* rhombohedral Ba2BiTaO6, 6 GPa: vdW-DF-cx strong-absorption onset (α = 10 μm⁻¹) 3.161 eV, reflectance at 589 nm 19.54 %, refractive index n (λ = 589 nm) 2.584, k at 589 nm 0.000, refractive index n (λ = 193 nm) 1.890, k at 193 nm 1.385
* SnSe (space group No. 166): optB88-vdW V/N 30.7 Å³/atom; vs experimental value: SnSe (Fm-3m): volume = 27.27 Å³/atom (diffraction)
* Ti5Mo4Ir (space group No. 123): r2SCAN-L V/N 15.6 Å³/atom
* FePtGa2 (space group No. 123): LDA D(E) averaged from about 0.2 eV below to about 0.2 eV above EF 0.459 states/eV per atom, ⟨vF⟩ 3.549 10⁵ m/s, spin polarization P close to the Fermi level -5.91 %, maximum local spin moment 0.380 Bohr magnetons
* CaIrO3-type Al2O3 (space group Cmcm): MVS electron effective mass 0.38 m₀
* Ir4Rh5Ni (space group P4/mmm), -1.5% uniaxial strain along [001]: PBEsol V/N 13.4 Å³/atom
* YbZnSbF (space group No. 129), cell parameters taken from EuZnSbF: HSE06 strong-absorption onset (α = 10 μm⁻¹) 2.565 eV, reflectance at 589 nm 34.70 %, refractive index n (λ = 589 nm) 3.866, k at 589 nm 0.081, refractive index n (λ = 193 nm) 0.556, k at 193 nm 2.149
* ordered Zr3Al0.5Ga0.5N (space group No. 38): r²SCAN E_f -1.17 eV/atom